[r²SCAN] Mg2MoN3 (C2/m): volume = 10.1 Å³/atom
[r²SCAN] γ''-NbNi3 (I4/mmm): volume = 12.1 Å³/atom [expt.: volume 12.14 Å³/atom (diffraction)]
[PBEsol] Hf2Sb (I4/mmm): shear modulus = 31 GPa, Young's modulus = 86 GPa
[r²SCAN] Gd2UO6 (P-3m1): density = 9.09 g/cm³, energy above competing phases = 10 meV/atom, cohesive energy = 7.06 eV/atom
[vdW-DF3-opt2] GeSi (Pnma): volume = 21.6 Å³/atom
[r2SCAN+U] MgMo2O4 (Fd-3m): largest atomic moment = 1.75 μB, magnetisation = 0.00 T, lead of parallel spins over the best other order = -217 meV per magnetic atom
[r²SCAN] rhombohedral LaNiO3: volume = 11.3 Å³/atom [expt.: volume 11.25 Å³/atom (diffraction)]
[r²SCAN] Nb2MoB6 (P6/mmm), interstitial H: binding energy of one added H atom = -2.30 eV, volume that one added H atom takes up = 3.0 Å³, change of the cell's net moment with one H atom added = 0.12 μB
[the study of adsorption in HSE06+D4 (starting from r2SCAN+rVV10's structures)] BaHgSe2 (010) (Pmc21): adsorption energy of O by HSE06+D4 = 1.38 eV, adsorption energy of S by HSE06+D4 = 0.39 eV, adsorption energy of O less that of S by HSE06+D4 = 0.99 eV
[r2SCAN+rVV10] Hg5Cd5Te2S8 (C2), neutral V_Cd defect: change of the net moment by a vacancy = 0.00 μB
[r²SCAN] FeCo2Pt (P4/mmm): formation energy = -0.16 eV/atom
[r²SCAN] BeZnPo2 (I-42d): density = 7.23 g/cm³, energy above competing phases = 6 meV/atom, cohesive energy = 2.62 eV/atom
[r²SCAN] Fe2Pt3Bi (I4/mmm) (remark: the magnetic order is undecided): largest atomic moment = 3.34 μB, magnetisation = 0.00 T, size of the spin polarisation at Fermi level = 0.00 %, lead of parallel spins over the best other order = -4 meV per magnetic atom
[r2SCAN+U] Sr2YFe3O8 (P4/mmm): density = 5.31 g/cm³, energy above competing phases = -6 meV/atom
[r²SCAN] Sc8Zr7N6 (R-3m): density = 5.13 g/cm³, energy above competing phases = 33 meV/atom, cohesive energy = 6.03 eV/atom, states at Fermi level = 0.40 per eV per atom
[r²SCAN] BaSiC3 (R-3m): shear modulus = 62 GPa, Young's modulus = 156 GPa
[r²SCAN] KPt3Ga4 (P4/mmm): formation energy = -0.55 eV/atom
[r²SCAN] LaHfN2 (R-3m): shear modulus = 125 GPa, Young's modulus = 309 GPa
[r2SCAN+rVV10] KNbTe2 (P31m): bulk modulus = 44 GPa
[r²SCAN] Mn2GaB2 (Cmmm): bulk modulus = 137 GPa
[HSE06] HfTi2O6 (I41/amd): volume = 12.2 Å³/atom
[r2SCAN+rVV10] Sr2ZnIrO6 (I4/m): formation energy = -2.07 eV/atom
[r2SCAN+rVV10] SrCaI4 (P212121): magnetic moment = 0.00 μB/atom
[HSE06] Th3Pt3Sb4 (I-43d): calculated least direct gap = 1.43 eV, calculated band gap with spin-orbit coupling = 1.27 eV
[HSE06] MgZn2N2 (P-3m1): calculated least direct gap = 1.46 eV, density = 5.57 g/cm³, energy above competing phases = 76 meV/atom
[r²SCAN] Sc2Ir3Bi (P4/nmm): formation energy = -0.57 eV/atom
[r²SCAN] Ca7Mg2Te4Se5 (R-3m): magnetic moment = 0.00 μB/atom
[r2SCANh] ThAl4C4 (I4/m): calculated band gap = 0.61 eV
[r2SCAN+rVV10] MgHg2Se3 (Imm2): bulk modulus = 52 GPa
[r²SCAN] Fe2Ge (Pbcm): bulk modulus = 132 GPa
[r²SCAN] Mn4Al5Bi (P4/nmm): formation energy = -0.23 eV/atom
[HSE06] CuReO4 (Cmcm): formation energy = -1.28 eV/atom